Simulation summary

Task: estimate the PBEsol result for GaInAs2 strained by +0.25% and capped with ZnCdSe2, cation layer first.
Answer: size of the barrier's strain 0.524 %

Task: estimate the r2SCAN+rVV10 result for orthorhombic La3AsS3 (space group Pnma, no. 62).
Answer: magnetic moment 0.00 μB per atom

Task: estimate the PBE result for a (010) slab of orthorhombic Ga5Sc4Ca (space group Cmcm, no. 63).
Answer: work function 2.49 eV

Q: What does PBE give for a (210) slab of B2 RuSi?
A: The work function is 4.67 eV.

Task: estimate the r2SCAN+rVV10 result for dolomite-type BaTiB2O6.
Answer: density 4.24 g/cm³, energy above competing phases 7 meV/atom and cohesive energy 6.78 eV/atom

Q: What does BEEF-vdW give for trigonal AgPd2Re2 (space group P-3m1, no. 164)?
A: The volume is 15.8 Å³ per atom.

Q: What does VASP (RPBE) give for the bimetallic Au-on-Pt(111) system at an imposed strain ε = +1%?
A: The lowest exchange energy with the second layer is 0.14 eV, the height of OH above the scaling line is 0.12 eV, the overpotential of oxygen reduction is 0.799 V and the dissolution potential is 1.59 V.

Q: What does our DFT code (PBE-D3) give for SiO2 zeolite TON with 2 bridging CF2 groups?
A: The static permittivity is 3.70, the binding of H2O is 34.3 kJ/mol and the density is 2.03 g/cm³.

Task: estimate the r2SCAN+rVV10 result for orthorhombic NiS2 (space group Pbca, no. 61) (spin-paired calculation).
Answer: density 4.22 g/cm³, cohesive energy 4.05 eV/atom and states at Fermi level 0.112 per eV per atom
In experiments on NiS2 (Pa-3), the density is 4.39 g/cm³.

Task: estimate the r2SCAN result for monoclinic InGeBO5 (space group C2/c, no. 15).
Answer: formation energy -2.02 eV per atom

Q: What does DD-r2SCANH with spin-orbit coupling give for rhombohedral GeI2 (space group R-3, no. 148)?
A: The calculated band gap is 2.08 eV.
As measured, GeI2 (P-3m1) has a band gap of 2.59 eV (optical measurement).

Task: estimate the r2SCAN+rVV10 result for tetragonal Cu2SrO2 (space group I41/amd, no. 141) (spin-paired calculation).
Answer: volume 14.3 Å³ per atom